Simulation summary

At the LDA level, m-gallium telluride shows a V/N of 28.4 A^3/atom. Experimentally, GaTe (C2/m) has a volume of 29.94 Å³/atom (diffraction).

At the r²SCAN level, Ta3WB3 (R3m) (at 12 GPa) shows a V/N of 12.3 A^3/atom.

According to PET-OMat-S+D3(BJ) (machine-learned potential), C6H8Cl6Cu2N4 (P-1) (remark: not the ground state) has a V/N of 12.6 A^3/atom. As measured, C6H8Cl6Cu2N4 (P-1) has a volume of 13.16 Å³/atom (293 K, diffraction).

According to rev-vdW-DF2, LiBiO2 (lithium bismuth oxide) (No. 11) has a V/N of 14.7 A^3/atom. In the lab, LiBiO2 (Ibam) shows a volume of 14.51 Å³/atom (diffraction).

According to PBEsol, LaNa3Se3 (lanthanum sodium selenide) (No. 148) has a V/N of 28.4 A^3/atom.

At the HSE06 level, D0a MoNi3 ((010)-plane biaxial strain: -1.2%) shows a V/N of 11.3 A^3/atom. In the lab, unstrained MoNi3 (Pmmn) shows a volume of 11.90 Å³/atom (diffraction).

According to HSE06, digadolinium carbide (No. 166) (uniaxial strain ε = -1% along [0001]) has a V/N of 23.8 A^3/atom.

According to HSE06, intermetallic Nb6Ti7 (No. 166) (remark: doubtful: it relaxed to a cell whose proportions differ from the given one's by over 8%) has a V/N of 17.6 A^3/atom.

According to PET-OMat-S (machine-learned potential), Al7P6Sb (Cm) (+1.5% uniaxial strain along [010]) has a V/N of 22.1 A^3/atom.

According to PET-OMat-S (machine-learned potential), In4NAsSb2 (No. 156) has a V/N of 29.4 A^3/atom.

At the PBEsol level, PbHf5C3Ge3 (No. 156) shows a V/N of 19.7 A^3/atom.

According to rev-vdW-DF2, ordered Mo0.75W0.25Se3 (No. 8) has a V/N of 26.9 A^3/atom.